First-principles data

Q: What does hybrid DFT (HSE06) give for HfGeSi2O8 (I-4m2)?
A: The calculated band gap is 2.86 eV.

Task: estimate the DFT (LDA) result for W3MoSe8 (P-6m2).
Answer: volume 19.4 Å³/atom

Q: What does DFT-PBE give for an atomically thin sheet of WHfTe4 (remark: without LO-TO splitting)?
A: The highest zone-center phonon frequency is 201 cm-1.

Task: estimate the MACE-MPA-0 (machine-learned potential) result for BeMnN2 (P63/mmc) (remark: without LO-TO splitting).
Answer: highest zone-center phonon frequency 638 cm-1

Q: What does DFT-PBE give for Cs2AuGaI6 (P4/mmm)?
A: The volume is 40.7 Å³/atom.

Task: estimate the PET-OMat-S (machine-learned potential) result for CdMnTe2 (P3m1) (at 1.5 GPa).
Answer: volume 32.8 Å³/atom

Q: What does DFT-PBE give for Zn5Sn7 (I4mm)?
A: The formation energy is 0.12 eV/atom.

Q: What does DFT-PBE give for WTi3Si3Ge (Pm)?
A: The calculated band gap is 0.00 eV.

Q: What does HSE06@PBE give for WSSe (P3m1)?
A: The calculated band gap is 1.25 eV.
When WSSe (P3m1) is measured, the optical gap is 1.89 eV (film, 1 layer, 4 K, reflectance contrast and photoluminescence).

Task: estimate the DFT-PBEsol result for silver indium selenide (R-3m).
Answer: formation energy -0.33 eV/atom
Experiment gives AgInSe2 (I-42d) a formation enthalpy of -241.8 kJ/mol.

Task: estimate the PBE+D3(BJ) result for TiSnP2I2 (Pm).
Answer: formation energy -0.39 eV/atom

Task: estimate the DFT (LDA) result for cesium auride (Pm-3m) (remark: doubtful).
Answer: mean electronic relative permittivity 7.131 and long-wavelength refractive index (mean over directions) 2.671

Task: estimate the revPBE result for TiVCo2 (Pmm2).
Answer: calculated band gap 0.00 eV

Q: What does rev-vdW-DF2 give for MoReS4 (P-6m2)?
A: The density of states within about 0.2 eV of the Fermi level is 0.591 states/eV per atom, the spin polarisation near the Fermi level is 8.84 % and the largest spin moment on one atom is 0.237 μB.

Task: estimate the DFT-PBEsol result for Ti2CSi (R-3m).
Answer: volume 12.8 Å³/atom

Q: What does DFT (LDA) give for ZrCu2Cd (Fm-3m) (remark: doubtful: it includes the strain energy of another functional's geometry)?
A: The formation energy is -0.17 eV/atom.